Task: estimate the G0W0 from r²SCAN, with spin-orbit coupling where it matters, at 300 K result for Ga$_4$HgAs$_4$Te in P1 (start: r²SCAN, carriers: electrons).
Answer: G0W0 electron density-of-states effective mass 0.05 m0

Q: What does r²SCAN give for a (20-21) slab of Al$_3$Co in P6$_3$/mmc (nonmagnetic calculation)?
A: The work function Φ is 4.09 eV.

Q: What does r²SCAN give for a (110) slab of rutile TiO$_2$ in P4$_2$/mnm?
A: The IP is 7.61 eV.
Experimentally, the (110) surface of TiO2 (P42/mnm) has an ionisation energy of 8 eV ((110) face).

Q: What does r²SCAN give for Dy2NiCu3Si4 in P-4m2, No. 115?
A: The E$_{form}$ is -0.70 eV/atom.

Q: What does r²SCAN+rVV10 give for In$_2$Ag$_2$SeS$_3$ in C2?
A: The mean atomic volume is 25.0 Å³ per atom.

Task: estimate the r²SCAN result for the (10-1) surface of CuAl2Si2As5 in C2.
Answer: surface formation energy 0.83 J m⁻²

Q: What does PBEsol give for a (211) slab of AlIr$_4$Mg$_3$ in Im-3m?
A: The work function Φ is 4.31 eV.

Task: estimate the r²SCAN result for IrFe$_3$CoS$_{13}$ in P2$_1$.
Answer: calculated VBM–CBM gap 0.55 eV

Q: What does r²SCAN give for WErB$_4$ in Pbam?
A: The mass density is 10.47 g/cc and the energy above the convex hull of competing phases is -50 meV per atom.

Q: What does r²SCAN give for Ga$_8$Cu$_2$Ca in I4/mmm?
A: The transport spin polarisation P$_t$ (negative for minority spin) is 0.00 %, the minimum directional plasma frequency is 4.17 eV, the ħω_p (largest principal component) is 6.30 eV, the ρλ product is 15.2 10⁻¹⁶ Ω m², the ρλ figure of merit along the optimum axis is 12.7 10⁻¹⁶ Ω m² and the highest ρλ among the transport axes is 24.5 10⁻¹⁶ Ω m².

Q: What does r²SCAN+U give for VSiO$_3$ in R-3?
A: The mean atomic volume is 9.2 Å³ per atom.

Q: What does r²SCAN+rVV10 give for CdTe$_2$ in Pnnm?
A: The compression modulus is 45 GPa.

Task: estimate the r²SCAN result for Fr$_2$Si$_4$O$_9$ in P-1.
Answer: E$_{form}$ -2.84 eV/atom

Task: estimate the Boltzmann equation in r²SCAN result for VSn$_2$Pb$_4$SbO$_{13}$ in P2$_1$ (temperature: 300).
Answer: mean κ$_{lat}$ at T = 300 K obtained by solving the phonon Boltzmann equation with r2SCAN force constants 1.15 W m⁻¹ K⁻¹, κ$_{lat}$ along the lowest-conductivity axis (T = 300 K, BTE, r²SCAN) 0.94 W m⁻¹ K⁻¹, lattice thermal conductivity anisotropy ratio κ$_{max}$/κ$_{min}$ at 300 K (BTE, r2SCAN) 1.44, average relative linewidth ⟨Γ/ω⟩ at 300 K from the r2SCAN phonon Boltzmann equation 4.16 % and ratio of coherence conductivity κ$_c$ to total lattice thermal conductivity κ$_L$ at 300 K (BTE with the r2SCAN functional) 47.37 %

Task: estimate the HSE06 result for MgIn2GeP4 in I-4.
Answer: calculated smallest direct band-gap energy E$_g$,dir 1.66 eV, calculated fundamental gap including spin–orbit effects 1.63 eV, mass density 3.94 g/cc and energy above the convex hull of competing phases 18 meV per atom

Task: estimate the TASK result for CsAgF2 in P4/mmm.
Answer: calculated TASK lowest direct band gap minus fundamental band gap 1.79 eV